- BaGa4Se7 (BGSe) (No. 7): r2SCAN+D3 atomic volume 26.2 Å3/atom; vs experimental value: volume 26.01 Å³/atom (93 K, diffraction)
- monoclinic double perovskite Sr2YbNbO6: r2SCANh atomic volume 13.8 Å3/atom; vs experimental value: volume 13.83 Å³/atom (295 K, diffraction)
- Cs2MgGe3Se8 (No. 19): HSEsol atomic volume 31.5 Å3/atom; vs experimental value: volume 30.95 Å³/atom (293 K, diffraction)
- beryl (Be3Al2Si6O18): MS2 atomic volume 11.7 Å3/atom; vs experimental value: volume 11.63 Å³/atom (diffraction)
- smithsonite (ZnCO3) (R-3c): r2SCAN0 atomic volume 9.2 Å3/atom; vs experimental value: volume 9.39 Å³/atom (diffraction)
- CsCl-type HfRu: LDA atomic volume 16.1 Å3/atom; vs experimental value: volume 16.90 Å³/atom (diffraction)
- PtS (platinum(II) sulfide) (No. 131): PET-OMat (a learned potential that was trained on PBE), at its own relaxed structure and not DFT's atomic volume 19.0 Å3/atom; vs experimental value: volume 18.36 Å³/atom (diffraction)
- Pb3O4 (red lead) (No. 135): r2SCAN+D3 atomic volume 18.4 Å3/atom; vs experimental value: volume 18.20 Å³/atom (293 K, diffraction)
- rock-salt NaBr (Fm-3m): r2SCAN0 atomic volume 26.2 Å3/atom; vs experimental value: volume 26.65 Å³/atom (305 K, diffraction)
- CaMgSi (calcium magnesium silicide) (No. 62): LAK atomic volume 22.6 Å3/atom; vs experimental value: volume 22.93 Å³/atom (296 K, diffraction)
- BiCuOSe (P4/nmm): B3LYP atomic volume 18.3 Å3/atom
- A15 Mo3Al (Pm-3n): r2SCAN+D4 atomic volume 15.0 Å3/atom